Simulation summary

Y2PdInSi4 (P4/mmm) by DFT (PBE) => formation energy -0.36 eV/atom
LaP3O8 (Cm) by DFT-LDA (remark: doubtful: it includes the strain energy of another functional's geometry) => formation energy -2.38 eV/atom
monoclinic HfSeTe (Cm, no. 8), Cm ordering, 54% unlike pairs by DFT (r2SCAN) (remark: doubtful: it includes the strain energy of another functional's geometry) => formation energy -1.24 eV/atom
Cd4S2SeTe (Pm) by PET-OMAD-S (machine-learned potential) => formation energy -0.52 eV/atom
monoclinic HfSi<sub>2</sub>Ge<sub>3</sub> (Cm, no. 8) by PET-OMAD-S (machine-learned potential) => formation energy 0.03 eV/atom
TaNb3O8 (Cmmm) by MACE-MPA-0 (machine-learned potential) => formation energy -2.65 eV/atom
orthorhombic silver metagermanate (Ag<sub>2</sub>GeO<sub>3</sub>) (Cmc2<sub>1</sub>, no. 36) by DFT-LDA (remark: doubtful: it includes the strain energy of another functional's geometry) => formation energy -0.99 eV/atom
tetragonal SrZrO<sub>2</sub>Se (P4/mmm, no. 123) by DFT (PBEsol) => formation energy -2.59 eV/atom
rock-salt ScP (Fm-3m) by PET-MAD-S 1.6 (machine-learned potential) => formation energy -1.71 eV/atom [observed: formation enthalpy -343 kJ/mol, or -1.78 eV/atom (298 K, Knudsen effusion at 1767-2209 K)]
rhombohedral Li<sub>2</sub>CaSi<sub>2</sub>O<sub>6</sub> (R-3, no. 148) by DFT (PBE) => formation energy -2.45 eV/atom
tetragonal Sc<sub>3</sub>GaN<sub>4</sub> (P4/mmm, no. 123) by PET-OMat-S (machine-learned potential) => formation energy -1.45 eV/atom
GaAl4As5 (R3m) by PET-OMat-S+D3(BJ) (machine-learned potential) => formation energy -0.39 eV/atom
tetragonal zirconium orthogermanate (ZrGeO<sub>4</sub>) (I-4m2, no. 119) by MS2 (remark: doubtful: it includes the strain energy of another functional's geometry) => formation energy -2.51 eV/atom
hexagonal hafnium mononitride (HfN) (P6<sub>3</sub>/mmc, no. 194) by DFT (PBEsol) => formation energy -1.60 eV/atom [observed: HfN (B1, Fm-3m): formation enthalpy -88.2 kcal/mol (298 K)]
trigonal In<sub>2</sub>PbHfO<sub>4</sub> (P-3m1, no. 164) by DFT (PBE) (remark: doubtful: it includes the strain energy of another functional's geometry) => formation energy -1.60 eV/atom
Bi2S3, sheet by DFT (r2SCAN) (remark: doubtful: it includes the strain energy of another functional's geometry) => formation energy -0.41 eV/atom
monoclinic scandium orthoaluminate (ScAlO<sub>3</sub>) (C2/m, no. 12) by MACE-MPA-0 (machine-learned potential) => formation energy -3.34 eV/atom
orthorhombic PtNiSi (Amm2, no. 38) by DFT (r2SCAN) (remark: doubtful: it includes the strain energy of another functional's geometry) => formation energy -0.59 eV/atom
tetragonal CaLa<sub>2</sub>Te<sub>4</sub> (I-42d, no. 122) by DFT (r2SCAN) => formation energy -1.87 eV/atom
Al4C2Si (R3m) by DFT-LDA => formation energy 0.19 eV/atom
monoclinic Cu<sub>2</sub>InGaO<sub>4</sub> (P2/m, no. 10) by DFT-LDA => formation energy -1.49 eV/atom
GaAl2P2As (P3m1) by optB88-vdW => formation energy -0.60 eV/atom
LaSc2FeO6 (R32) by DFT (PBE) => formation energy -2.81 eV/atom
HfTi2N3 (I4/mmm) by SevenNet-0 (machine-learned potential) => formation energy -1.80 eV/atom